DFT results

1. Ca₂SrTe₃ [C2/m, monoclinic], C2/m ordered phase: optPBE-vdW atomic volume 35 Å3/atom
2. VPt [Pm-3m]: r2SCAN+rVV10 atomic volume 15 Å3/atom; vs expt.: VPt (P4/mmm): volume = 14.08 Å³/atom (diffraction)
3. Pt₂Sn₂TaSe₁₀ [P3̄m1, trigonal], +0.8% [11̄00] uniaxial strain: r2SCAN+D3(BJ) atomic volume 24 Å3/atom
4. AgRh₃La₂ [R3̄m, rhombohedral]: HSE06 atomic volume 19 Å3/atom
5. cadmium orthogermanate [Pbam, orthorhombic]: PBEsol atomic volume 12 Å3/atom; vs expt.: Cd2GeO4 (Pnma): volume = 13.54 Å³/atom (diffraction)
6. LiAlS2 [R3m]: LDA atomic volume 17 Å3/atom
7. In2TeSe [Fmmm], -1.5% biaxial strain in the (010) plane: MACE-MPA-0 (machine-learned potential) atomic volume 31 Å3/atom
8. ordered Sn₀.₁₈₇₅Ge₀.₇₅Si₀.₀₆₂₅ [R3m, rhombohedral]: r2SCAN atomic volume 25 Å3/atom
9. gadolinium cuprate [I4/mmm, tetragonal], under 4 GPa pressure: PET-OMat-S (machine-learned potential) atomic volume 13 Å3/atom; vs expt.: Gd2CuO4 (I4/mmm) at ambient pressure: volume = 12.85 Å³/atom (diffraction)
10. GeSi₂ [P3̄m1, trigonal]: Tersoff (force field) atomic volume 21 Å3/atom
11. LuLaP₂ [Imma, orthorhombic]: r2SCAN atomic volume 25 Å3/atom
12. Au₅Rh [C2/m, monoclinic]: PET-OMat-S (machine-learned potential) atomic volume 17 Å3/atom
13. NbZr₂Hf₂S₁₀ [P3m1, trigonal]: rev-vdW-DF2 atomic volume 22 Å3/atom
14. Au₂U [P6/mmm, hexagonal]: HSE06 (remark: not the ground state; doubtful: it relaxed to a cell whose proportions differ from the given one's by over 8%) atomic volume 21 Å3/atom; vs expt.: volume = 20.31 Å³/atom (diffraction)
15. Li3LuAs2 [P-3m1]: SevenNet-l3i5 (machine-learned potential) atomic volume 17 Å3/atom
16. Ga₅InP₂As₄ [Pm, monoclinic], (001) biaxial strain, ε = -1.2%: r2SCAN atomic volume 22 Å3/atom
17. Ru₆Sc₂B [Fm3̄m, cubic]: r2SCAN-L atomic volume 14 Å3/atom
18. CaS2 [P-3m1]: rev-vdW-DF2 atomic volume 23 Å3/atom
19. Ti3HfCN3 [P4/mmm], +4.5% uniaxial strain along [110]: PBEsol atomic volume 10 Å3/atom
20. C₃HClTe₃ [P2₁/c, monoclinic], under 2 GPa pressure: r2SCAN+D3(BJ) atomic volume 21 Å3/atom
21. Heusler AlCo₂Nb: SOGGA atomic volume 13 Å3/atom
22. Sn₄Ag₂Cu [C2/m, monoclinic]: r2SCAN atomic volume 22 Å3/atom
23. neptunium [Im3̄m, cubic]: CHGNet 0.3.0 (machine-learned potential) atomic volume 18 Å3/atom; vs expt.: Np (Pnma): volume = 19.22 Å³/atom (diffraction)
24. rock-salt indium monotelluride, +2% [110] uniaxial strain: PET-MAD-S 1.6 (machine-learned potential) atomic volume 30 Å3/atom; vs expt.: unstrained InTe (Fm-3m): volume = 29.22 Å³/atom (diffraction)
25. Al₄CoSc₂Ge₂ [I4/mmm, tetragonal], (100) biaxial strain, ε = -1.2%: r2SCAN atomic volume 16 Å3/atom
26. Ga₅CoFe₄ [P4/mmm, tetragonal]: PBEsol atomic volume 12 Å3/atom
27. InRh [C2/m, monoclinic]: PBEsol atomic volume 17 Å3/atom; vs expt.: InRh (Pm-3m): volume = 16.32 Å³/atom (diffraction)
28. ordered Sn₁.₅Si₁.₅Pb [P3m1, trigonal], under 3 GPa pressure: PBEsol atomic volume 28 Å3/atom
29. magnesium orthosilicate [P3̄m1, trigonal]: HSE06 atomic volume 10 Å3/atom; vs expt.: Mg2SiO4 (Pnma): volume = 10.37 Å³/atom (295 K, diffraction)
30. potassium tetratitanate [C2/m, monoclinic], under 4 GPa pressure: PBEsol atomic volume 13 Å3/atom
31. Sn₂Cd₂Sr [P2₁/m, monoclinic]: r2SCAN+SOC atomic volume 28 Å3/atom
32. LuAgMo2O8 [P-3m1], at 15 GPa: PET-OMat-S (machine-learned potential) atomic volume 14 Å3/atom